{"compound": "tetragonal Br₄CaRb₂", "space_group": "I4/mmm", "method": "r2SCAN+rVV10", "net magnetic moment μ [Bohr magnetons per atom]": 0.00}
{"compound": "monoclinic BiCuF₆", "space_group": "P2₁/c", "method": "r²SCAN", "D_calc [g/cm^3]": 5.28}
{"compound": "tetragonal AuBiNa", "space_group": "P4/nmm", "method": "r²SCAN", "net magnetic moment μ [Bohr magnetons per atom]": 0.00}
{"compound": "tetragonal Cl₅Cs₂IPd", "space_group": "I4mm", "method": "HSE06 under pressure (with r2SCAN+rVV10's cells and pressures)", "volume deformation potential a_V of the HSE06 gap [eV]": 4.97, "change in the lowest direct HSE06 energy gap per unit volumetric strain [eV]": 4.61}
{"compound": "orthorhombic CuRb₂Sb", "space_group": "Cmcm", "method": "mBJ", "calculated E_g^dir − E_g (mBJ) [eV]": 0.00}
{"compound": "Sc3CrO6", "space_group": "R-3", "method": "r²SCAN", "maximum local magnetic moment [Bohr magnetons]": 2.43, "μ_0M_s [T]": 0.00, "energy advantage of parallel spin alignment over the best alternative arrangement [meV per magnetic atom]": -1}
{"compound": "tetragonal CuHoRhSi₂", "space_group": "P4/nmm", "method": "r²SCAN", "mean atomic volume [Å^3/atom]": 15.8}
{"compound": "orthorhombic H₆Mo₂Ti", "space_group": "Immm", "method": "r²SCAN", "bulk elastic modulus [GPa]": 192}
{"compound": "CrVO(PO4)", "space_group": "C2/c", "method": "r2SCAN+U", "energy advantage of parallel spin alignment over the best alternative arrangement [meV per magnetic atom]": -175}
{"compound": "trigonal Cu₄Na₂Te₃", "space_group": "P3̄m1", "method": "r²SCAN", "mean atomic volume [Å^3/atom]": 22.3}
{"compound": "rhombohedral F₆SrTi", "space_group": "R3̄", "method": "r2SCAN+rVV10", "net magnetic moment μ [Bohr magnetons per atom]": 0.00}
{"compound": "ScCrO3", "space_group": "R3c", "method": "HSE06", "calculated smallest valence-to-conduction band separation at the same k-point [eV]": 4.63}
{"compound": "tetragonal F₁₂P₂Ra", "space_group": "P4̄m2", "method": "DD-r2SCANH with spin-orbit coupling", "calculated bandgap energy [eV]": 14.56}
{"compound": "BaZn(CO3)2", "space_group": "R-3m", "method": "r²SCAN", "modulus of rigidity (G) [GPa]": 28, "E-modulus [GPa]": 76}
{"compound": "β-FeP4", "space_group": "C2/c", "method": "PBE", "net magnetic moment μ [Bohr magnetons per atom]": 0.00}
{"compound": "tetragonal Ba₂O₄V", "space_group": "I4/mmm", "system": "kelvin: 600", "method": "PBEsol+DMFT on the frontier bands at 600 K, paramagnetic", "paramagnetic DMFT energy gap in a low-energy model of the frontier bands [eV]": 1.5, "screened local moment along a single axis in paramagnetic frontier-band DMFT [Bohr magnetons]": 1, "instantaneous m_loc along one axis (DMFT, frontier bands) [Bohr magnetons]": 0.99}
{"compound": "CsPbCl3", "space_group": "R-3", "experiment": "CsPbCl3 (Pm-3m): volume 35.22 Å³/atom (diffraction)", "method": "r2SCAN+rVV10", "mean atomic volume [Å^3/atom]": 37.5}
{"compound": "TlCuO", "space_group": "P4/nmm", "method": "r2SCAN+rVV10", "D_calc [g/cm^3]": 8.63, "cohesive energy E_c [eV/atom]": 3.60}
{"compound": "chalcopyrite CaGeN₂", "method": "HSE06", "calculated bandgap energy [eV]": 4.03}
{"compound": "cubic AcBiO₆Ra₂", "space_group": "Fm3̄m", "method": "HSE06", "calculated bandgap energy [eV]": 3.42}
{"compound": "K2CuPdCl6", "space_group": "P21", "method": "r2SCAN+rVV10", "remark": "the magnetic order is undecided", "maximum local magnetic moment [Bohr magnetons]": 0.58, "μ_0M_s [T]": 0.05, "energy advantage of parallel spin alignment over the best alternative arrangement [meV per magnetic atom]": 0.0}
{"compound": "monoclinic CO₅V₂", "space_group": "C2/c", "method": "r²SCAN", "net magnetic moment μ [Bohr magnetons per atom]": 0.50}
{"compound": "monoclinic AuSbTe", "space_group": "C2/c", "method": "r2SCAN+rVV10", "net magnetic moment μ [Bohr magnetons per atom]": 0.00}
{"compound": "monoclinic Br₁₂Se₂W₃", "space_group": "C2/m", "method": "HSE06", "calculated smallest valence-to-conduction band separation at the same k-point [eV]": 1.11}